Computed values

Calculations on Sc3Ga2Al2N7 (space group R3m) (+2.4% uniaxial strain along [11-20], other dimensions held) with PBEsol yield a hole eff. mass (directional harmonic avg.) of 0.536 m₀, an E_strained − E_unstrained of 7.708 meV atom⁻¹ and a uniaxial stress (+ tensile, − compressive) of 10.18 GPa.

With PBEsol, we obtain for Fe3 Ni1 O6 (space group Cmmm) an average DOS within approximately ±0.2 eV of the Fermi level of 0.809 states/eV per atom, a spin polarization near the Fermi level of -20.76 % and a largest on-site spin moment of 1.956 μB.

Calculations on InAl5P2As4 (space group P3m1) (-1% biaxial strain in the (0001) plane) with PBEsol yield a me* of 0.33 m₀.

Calculations on TaMo6Cr (space group C2/m) (C2/m order) with r2SCAN+rVV10 yield an average DOS within approximately ±0.4 eV of the Fermi level of 0.526 states/eV per atom.

With r2SCAN, we obtain for Ga2 Ru1 Sc3 Zn3 (space group P-62m) a lattice constant a of 6.496 Å, a unit-cell edge length c of 4.255 Å, a calculated density of 6.103 g/cm3 and an average nearest-neighbor distance ⟨dNN⟩ of 2.586 Å.

Calculations on Hf2 Ir6 Nb1 Sc3 (space group Cmmm) with BEEF-vdW yield a calculated band gap of 0.00 eV.

Calculations on Au3 Cu1 Re1 (space group C2/c) (on the lattice of MnAu3Cu) with PBEsol yield an average nearest-neighbor distance ⟨dNN⟩ of 2.697 Å and a mean bond length between the Re site and its 12 nearest neighbours of 2.777 Å.

Calculations on AgTlO2 (space group R-3m) with PBEsol yield a volume of 16.1 A^3/atom.

Calculations on Pt7 Ta1 (space group Fm-3m) with PET-MAD-S 1.6 (machine-learned potential) yield a volume of 15.5 A^3/atom.

Calculations on C12H12Cl4AuN2 (space group P-1) (at 1.5 GPa) with HSE06+D3(BJ) yield a calculated band gap of 0.00 eV.

Calculations on γ-Ti3O5 (-1.2% uniaxial strain along [100]) with r2SCAN yield a lattice constant a of 9.983 Å, a b lattice parameter of 5.059 Å, a unit-cell edge length c of 7.218 Å, a calculated density of 4.386 g/cm3, an average nearest-neighbor distance ⟨dNN⟩ of 1.945 Å and a shortest Ti nearest-neighbour distance of 1.882 Å. Experiment gives Ti3O5 (C2/c) a = 10.115, b = 5.074, c = 7.182 Å (on the paper's own axes). Experiment gives unstrained Ti3O5 (γ, monoclinic, C2/c) a density of 4.35 g/cm³ (X-ray density).

With PBEsol, we obtain for LaRhIn4Si2 (space group P4/mmm) a volume of 21.7 A^3/atom.

With PBEsol, we obtain for As2 Cu1 K5 (space group R-3m) (remark: doubtful) a hole eff. mass (directional harmonic avg.) of 3.101 m₀.

Calculations on Ge1 Sb2 Te4 (space group R3m) with rev-vdW-DF2 yield a volume of 31.7 A^3/atom.

With PBEsol+DMFT, we obtain for LaNi2Si2N (space group P4/mmm) a calculated band gap of 0.00 eV.

Calculations on Co4 Cu8 Fe1 (space group C2/m) (at 8 GPa) with HISS yield a calculated band gap of 0.00 eV.

Calculations on CaTiMnP2 (space group I-4m2) with PET-OMat-S (machine-learned potential) (remark: doubtful: it relaxed to a cell whose proportions differ from the given one's by over 8%) yield a C44 of 37.73 GPa, a ν_VRH of 0.252, a polycrystalline longitudinal elastic wave velocity vl of 5.310 km/s, a polycrystalline shear wave velocity of 3.056 km/s and a Debye temperature from elastic constants of 388.9 K.

With HSE06, we obtain for MgZrGa6 (space group Cm) (remark: doubtful: it includes the strain energy of another functional's geometry) a ΔEf of -0.27 eV per atom.

Calculations on C4 Pb7 Si1 (space group P3m1) (at 2 GPa) with rVV10 yield a volume of 24.2 A^3/atom.

With LDA, we obtain for Li3 Na1 O4 (space group P-1) (P-1 order with 44% unlike pairs) (remark: doubtful: it includes the strain energy of another functional's geometry) a ΔEf of -1.57 eV per atom.

With HSE06, we obtain for Ba1 H6 Si1 (space group Fm-3m) a me* of 0.42 m₀.

With SevenNet-l3i5 (machine-learned potential), we obtain for Ba3Fe2PbO9 (space group P-3m1) (remark: not the ground state) a softest optical mode frequency at q = 0 (negative if unstable) of -107.6 cm-1.

With OFR2, we obtain for LaAg4Al3 (space group R-3m) (remark: doubtful: it includes the strain energy of another functional's geometry) a ΔEf of -0.20 eV per atom.

With TPSSh, we obtain for Cl4 Sb4 Se3 Te1 (space group P3m1) (on the lattice of Sb4TeSe3Br4) a calculated smallest direct gap of 1.775 eV.

Calculations on Sr2Ti2P2OF2 (space group I4/mmm) with TPSS (remark: doubtful: it includes the strain energy of another functional's geometry) yield a ΔEf of -2.46 eV per atom.

With LDA, we obtain for Sc3C2 (space group R-3m) (remark: doubtful: it includes the strain energy of another functional's geometry) a ΔEf of -0.47 eV per atom.

Calculations on Ni3 W4 (space group P6/mmm) with PBEsol yield a C33 of 602.8 GPa, a C44 of 100.9 GPa and a ν_VRH of 0.373.

Calculations on Ca2 Ge3 Mg1 Pt4 (space group P-4m2) with r2SCAN yield a lattice constant a of 4.209 Å, a unit-cell edge length c of 10.68 Å, a calculated density of 9.681 g/cm3, an average nearest-neighbor distance ⟨dNN⟩ of 2.637 Å, a shortest Ge nearest-neighbour distance of 2.428 Å and a first-shell Ge bond distance (max.) of 2.595 Å.

With r2SCAN, we obtain for Sn1 Te4 Y2 (space group Cm) (at 0.5 GPa) a hole eff. mass (directional harmonic avg.) of 0.824 m₀.

With PBEsol+SOC, we obtain for Y6In2N (space group Fm-3m) (remark: doubtful) an average DOS within approximately ±0.2 eV of the Fermi level of 0.678 states/eV per atom.

With optPBE-vdW, we obtain for Al3 Cu4 (space group I4/mmm) (-0.5% uniaxial strain along [001]) an average DOS within approximately ±0.2 eV of the Fermi level of 0.199 states/eV per atom.

With HSE06, we obtain for Br5 Cl1 Rb2 Zr1 (space group I4mm) an onset energy of strong light absorption (abs. coeff. 10/μm) of 4.287 eV, a reflectance R at λ = 589 nm of 9.008 %, a real refractive index (589 nm) of 1.858, an Im(ñ) at 589 nm of 0.000, a real refractive index (193 nm) of 2.053 and an Im(ñ) at 193 nm of 0.191.